Computed values

| Crystal | Symmetry | System | lab value | Method | Atomic volume [Å³ per atom] |
|---|---|---|---|---|---|
| rhombohedral SnGe12Si | R3m | - | - | DFT (PBEsol) | 23 |
| cubic HfSi | F-43m | - | HfSi (Pnma): volume = 16.97 Å³/atom (diffraction) | MS-PBEl | 28 |
| rhombohedral LaLi2KI6 | R3 | - | - | DFT (r2SCAN) | 39 |
| orthorhombic AgAuTi2 | Pmm2 | - | - | EAM (force field) | 18 |
| monoclinic Bi3La4Te | P2/c | (100) biaxial strain, ε = +1% | - | hybrid DFT (HSE06) | 36 |
| monoclinic Al6NPAs4 | Pm | - | - | MACE-MPA-0 (machine-learned potential) | 20 |
| monoclinic ordered Mo0.5W2.5Ir2Ni | Cm | (001) biaxial strain, ε = -2.4% | - | DFT (PBEsol) | 14 |
| Y3Ni2Ag3 | P-62m | -2% biaxial strain in the (0001) plane | - | DFT (r2SCAN) | 20 |
| MoSe2 | C2/m | at 2 GPa | - | DFT-LDA | 19 |
| beta-InSe | P63/mmc | - | - | PET-MAD-S 1.6+D3(BJ) (machine-learned potential) | 29 |
| ScAgZn4 | P63mc | - | - | r²SCAN+SOC | 16 |
| tetragonal ordered PbSe0.5Te0.5 | P4/mmm | - | - | hybrid DFT (HSE06) | 32 |
| hexagonal AlTaHf | P63/mmc | - | - | WC | 18 |
| tetragonal Ni2CoTa | I4/mmm | - | - | DFT (r2SCAN) | 12 |
| tetragonal PtPdYb2Sb2 | P-4m2 | - | - | DFT (PBEsol) | 23 |
| orthorhombic BeSiN2 | - | (001) biaxial strain, ε = -1.5% | unstrained BeSiN2 (Pna21): volume = 8.36 Å³/atom (diffraction) | hybrid DFT (HSE06) | 8 |